DFT results

DFT-r2SCAN run on In3Ga2Bi5 [R3m], on the lattice of In3Ga2Sb5 finished: calculated band-gap energy = 0.00 eV
DD-RSH-CAM+SOC run on tetragonal LaCuOSe (lanthanum copper oxyselenide) [P4/nmm] finished: calculated band-gap energy = 3.22 eV; vs measured: band gap 2.82 eV (tetragonal, direct)
rMGGAC run on AgCuAl4 [P4/mmm] finished: calculated band-gap energy = 0.00 eV
DFT-HSE06 run on cubic Rb2SCl6 [Fm-3m], in the Rb2SeCl6 lattice finished: calculated band-gap energy = 2.95 eV
MGGAC run on ScLaAgCu [F-43m] finished: calculated band-gap energy = 0.00 eV
HLE17 run on Bi2OS2 [P4/nmm], +1.5% biaxial strain in the (110) plane finished: calculated band-gap energy = 1.41 eV; vs measured: Bi2OS2 (P4/nmm): optical gap 0.99 eV (from a Tauc plot that assumes a direct transition, at an unstated temperature, by diffuse reflectance, on a powder)
DFT-r2SCAN run on hexagonal LiBC (lithium borocarbide) [P-6m2] finished: calculated band-gap energy = 0.00 eV
DFT (LDA) run on BeS [F-43m], on the lattice of BeSe finished: calculated band-gap energy = 4.06 eV; vs measured: unstrained BeS (F-43m): band gap 5.5 eV
DFT-PBEsol run on Cs2P2SO5 [Imm2], +2% biaxial strain in the (001) plane, other dimensions held finished: calculated band-gap energy = 4.09 eV
DFT (LDA) run on CaO (calcium oxide), uniaxial strain ∥ [110]: +1.5% finished: calculated band-gap energy = 3.39 eV; vs measured: unstrained CaO (Fm-3m): band gap 7.03 eV
DFT (LDA) run on half-Heusler ScPtSb, (110)-plane biaxial strain: -3%, cell clamped out of plane finished: calculated band-gap energy = 0.59 eV
revTPSS run on trigonal Ru2Si3 (ruthenium sesquisilicide) [P-3m1] finished: calculated band-gap energy = 0.00 eV; vs measured: Ru2Si3 (Pbcn): band gap 0.84 eV (single crystal, photothermal deflection spectroscopy)
AK13 run on SnI2 [P3m1] finished: calculated band-gap energy = 2.77 eV; vs measured: SnI2 (C2/m): band gap 2.4 eV
DFT-HSE06 run on trigonal BaCaAg2As2 [P-3m1], (11-20) in-plane biaxial strain of -1% finished: calculated band-gap energy = 0.53 eV
DFT-r2SCAN run on cubic Cs2LiScCl6 [Fm-3m], at a pressure of 1 GPa finished: calculated band-gap energy = 4.26 eV
B3LYP+SOC run on rhombohedral Mg2Cd5STe6 [R3m], (0001) in-plane biaxial strain of -1.2% finished: calculated band-gap energy = 1.10 eV